At the N12 level, Hg4SSe2Te in R3m (-1.5% biaxial strain in the (10-10) plane) shows an atomic volume of 30 Å³/atom. At the PBEsol level, GeSeS in P2/m shows an atomic volume of 22 Å³/atom. At the PBEsol level, HfRuRhIn in F-43m shows an atomic volume of 16 Å³/atom. At the SevenNet-0+D3(BJ) (machine-learned potential) level, Ba2ScBiHf2O9 in Cmmm shows an atomic volume of 14 Å³/atom. According to PET-OMat-S (machine-learned potential), Li3TaO4 in Pm has an atomic volume of 12 Å³/atom. Experimentally, Li3TaO4 (C2/c) has a volume of 9.43 Å³/atom (293 K, diffraction). According to PET-OMat-S (machine-learned potential), ordered In0.6Ga0.4P in P4/mmm has an atomic volume of 22 Å³/atom. At the r²SCAN+D3(BJ) level, C3H12GaN in R3m (at p = 6 GPa) shows an atomic volume of 7 Å³/atom. In experiments on C3H12GaN (R3m) at ambient pressure, the volume is 9.78 Å³/atom (150 K, diffraction). According to PBEsol, InAl6P2As5 in Imm2 has an atomic volume of 23 Å³/atom.